Simulation summary

formula, space group, functional, result, expt.
BaAgSeF, "P4/nmm, tetragonal", DFT (r2SCAN), basal-plane hole effective mass 0.64 m0, -
Zr2TaRu5B2, "P4/mbm, tetragonal", DFT (r2SCAN), EFG V_zz (Zr) 4.75 ×10²¹ V/m²; Zr-site field-gradient asymmetry parameter 0.50; absolute value of eQV_zz/h at the zirconium nucleus 20.2 MHz; highest nuclear quadrupole resonance frequency of zirconium 5.80 MHz; EFG V_zz (Ta) -2.79 ×10²¹ V/m²; Ta-site field-gradient asymmetry parameter 0.00, -
RbSc3O5, "Pnma, orthorhombic", r2SCAN + SOC, electronic band gap at the r2SCAN+SOC level 4.43 eV, -
2H-Si, -, DFT (r2SCAN), m_e* (∥ ab) 0.20 m0; electron effective mass m_e* along the c direction 1.1 m0, Si (Fd-3m): electron mass 0.26 mₑ (a conductivity mass); Si (phase not stated): electron mass 0.19 m_e (smallest effective mass)
monoclinic CaSi2O5, -, DFT (r2SCAN), C11 276 GPa; C12 92.3 GPa; C13 95.8 GPa; C22 420 GPa; C23 120 GPa; C33 381 GPa, -
TeSe, "Fm-3m, cubic", r2SCAN+rVV10, DOS(E_F) 0.52 per eV per atom, -
Y3Ir9Sn3Si2, "P-62m, hexagonal", DFT (r2SCAN), average imaginary part of the interband relative permittivity (800–2500 nm) 38, -
Be3Mn4Si3O12Te, P-43n, hybrid DFT (HSE06), size of the largest magnetic moment inside any manganese atomic sphere 4.13 Bohr magnetons, -
YCrB4-type TmAlB4, -, DFT (r2SCAN), maximum ρλ over the transport axes 35.2 ×10⁻¹⁶ Ω m², -
Mn2Pd8As, P4/mmm, DFT (r2SCAN), average volume of manganese atoms by Bader partitioning 11.0 Å^3; average volume of palladium atoms by Bader partitioning 16.6 Å^3; average volume of arsenic atoms by Bader partitioning 13.9 Å^3, -
FrNaAg2Po2, P-3m1, r2SCAN+rVV10, m_e* 0.04 m0, -
monoclinic TcO2, -, DFT (r2SCAN), shear modulus μ 102 GPa; Young's modulus (Y) 263 GPa; Poisson's ratio ν 0.29; ρ 6.67 g/cm³; bulk modulus (K) 198 GPa; A_U 2.7, density 6.9 g/cm³
Ba12Pd6Sn, "Im-3, cubic", DFT (r2SCAN), ratio of bulk to shear moduli (K/G) 1.74; longitudinal sound velocity 2.45 km s⁻¹; shear wave velocity 1.40 km s⁻¹; Debye velocity 1.56 km s⁻¹; Θ_D 137 K; κ_min 0.25 W m⁻¹ K⁻¹, -
CrCo3Ni12, "P4/mmm, tetragonal", DFT (r2SCAN), volume per atom 10.8 Å^3/atom, -
Na3Y3TcO8, "R-3m, rhombohedral", DFT (r2SCAN), distance between the nearest technetium and oxygen atoms 2.06 Å; distance between the nearest yttrium and oxygen atoms 2.24 Å; distance between the nearest sodium and oxygen atoms 2.47 Å, -
LiMnP3O9, "P212121, orthorhombic", r2SCAN+U, absolute value of eQV_zz/h at the manganese nucleus 6.26 MHz; highest nuclear quadrupole resonance frequency of manganese 1.88 MHz, -